DFT results

Al2Ga2GeO8 [C2/m], at 6 GPa
functional: GGA-PBEsol
cell length a: 11.66 Å
unit cell dimension b: 2.933 Å
cell parameter along the c axis: 9.251 Å
mass density: 5.057 g/cm³
mean NN distance: 1.829 Å
minimum first-shell coordination distance d_min of Ge: 1.823 Å

SeZn, -1.5% biaxial strain in the (001) plane
functional: GGA-PBE
energy relative to the unstrained structure: 2.167 meV per atom
direction-averaged in-plane stress σ_ip (positive for tension): -1.071 GPa

Si-XII
functional: GGA-PBE
average volume per atom: 18 Å³/atom
lab value: Si (Fd-3m): volume = 20.02 Å³/atom (300 K, diffraction)

Fe2O5Sr2 [P4/mmm], spins ferromagnetic
functional: GGA-PBE
average volume per atom: 13 Å³/atom
lab value: Fe2O5Sr2 (Ima2): volume = 13.57 Å³/atom (diffraction)

AgGaS2 [I-42d], on the lattice of AgGaSe2
functional: GLLB-SC
computed lowest direct bandgap: 1.696 eV
lab value: unstrained AgGaS2 (I-42d): band gap = 2.7 eV (77 K, photoluminescence excitation)

NbS2Se2Tl3 [Fmm2]
functional: LDA
electron effective mass m*: 0.71 m_0

SnTe4V [P2/m], +0.75% shear strain between [100] and [010]
functional: LDA
D(E) averaged from about 0.4 eV below to about 0.4 eV above E_F: 0.807 states/eV per atom
largest local spin magnetic moment μ_spin: 0.000 μ_B

InSe, sheet
functional: LDA
remark: without LO-TO splitting
highest-frequency Γ mode without LO–TO splitting: 235 cm⁻¹

Cl6IrNi [C2], -3% uniaxial strain along [100]
functional: PBE+D3(BJ)
D(E) averaged from about 0.2 eV below to about 0.2 eV above E_F: 0.637 states/eV per atom
spin polarization ratio near the Fermi energy: 83.09 %
largest local spin magnetic moment μ_spin: 1.132 μ_B
energy relative to the unstrained structure: 4.295 meV per atom
axial stress under uniaxial loading (tensile positive): -1.971 GPa

Au3CsO2 [P-3m1], -2.25% biaxial strain in the (10-10) plane
functional: PET-MAD-S 1.6 (machine-learned potential)
remark: doubtful: it relaxed to a cell whose proportions differ from the given one's by over 8%
average volume per atom: 25 Å³/atom

GeSb2Se2Te2 [R-3m], at 4 GPa
functional: GGA-PBE
D(E) averaged from about 0.2 eV below to about 0.2 eV above E_F: 0.456 states/eV per atom

AsCrSe4, sheet, +1.5% biaxial strain in its plane
functional: HSEsol
computed E_gap: 0.0 eV

O6Pb2SnTi [Pmm2], +2.25% shear strain between [100] and [001]
functional: GGA-PBEsol
mean NN distance: 2.025 Å
minimum first-shell coordination distance d_min of Pb: 2.439 Å
longest Pb–neighbour distance in the first coordination sphere: 3.046 Å

InN5Sc3Y [Cm], +3.6% uniaxial strain along [010]
functional: LDA
cell length a: 10.54 Å
unit cell dimension b: 3.345 Å
cell parameter along the c axis: 7.848 Å
mass density: 5.622 g/cm³
mean NN distance: 2.206 Å
minimum first-shell coordination distance d_min of In: 2.294 Å

BiClMnS2 [C2/m], +2% biaxial strain in the (001) plane
functional: GGA-PBEsol
cell length a: 12.50 Å
unit cell dimension b: 3.911 Å
cell parameter along the c axis: 9.045 Å
mass density: 5.461 g/cm³
mean NN distance: 2.545 Å
minimum first-shell coordination distance d_min of Bi: 2.624 Å

ordered Sn0.3125Ge0.0625Si0.625 [P2], +2% biaxial strain in the (100) plane
functional: HSE
computed lowest direct bandgap: 0.323 eV

O2PbSn [Pma2], +2% biaxial strain in the (001) plane, other dimensions held
functional: LDA
hole eff. mass (directional harmonic avg.): 1.221 m_0
energy relative to the unstrained structure: 5.501 meV per atom
direction-averaged in-plane stress σ_ip (positive for tension): 2.344 GPa

Ag3AuMg4 [Im-3m], -2.25% biaxial strain in the (001) plane
functional: r²SCAN
D(E) averaged from about 0.2 eV below to about 0.2 eV above E_F: 0.268 states/eV per atom
direction-averaged in-plane stress σ_ip (positive for tension): -1.578 GPa

ordered Si0.5Ge0.5 [P3m1], at 1 GPa
functional: PBE0
computed lowest direct bandgap: 2.226 eV

Ga4SSe2Te [R3m], +2.4% biaxial strain in the (0001) plane
functional: PBE+D3(BJ)
cell length a: 3.905 Å
cell parameter along the c axis: 46.81 Å
mass density: 4.808 g/cm³
mean NN distance: 2.486 Å
minimum first-shell coordination distance d_min of Ga: 2.441 Å
longest Ga–neighbour distance in the first coordination sphere: 2.628 Å

normal spinel Mg2O4Sn
functional: PET-OMAD-S (machine-learned potential)
average volume per atom: 11 Å³/atom

F3LiV [R-3], +1% biaxial strain in the (0001) plane
functional: GGA-PBEsol
cell length a: 4.877 Å
cell parameter along the c axis: 14.95 Å
mass density: 3.718 g/cm³
mean NN distance: 1.937 Å
minimum first-shell coordination distance d_min of Li: 1.907 Å
longest Li–neighbour distance in the first coordination sphere: 2.136 Å

C4NbW3 [Imm2], -1.5% biaxial strain in the (100) plane
functional: GGA-PBE
longest C–neighbour distance in the first coordination sphere: 2.244 Å
strain perpendicular to the (100) plane: 1.058 %

Cl2CsIn [Cmcm]
functional: r²SCAN
mass density: 3.707 g/cm³
mean NN distance: 3.141 Å
cell length a: 4.221 Å
unit cell dimension b: 22.26 Å
cell parameter along the c axis: 6.078 Å
In-site bond length averaged over the 5 nearest neighbours: 3.107 Å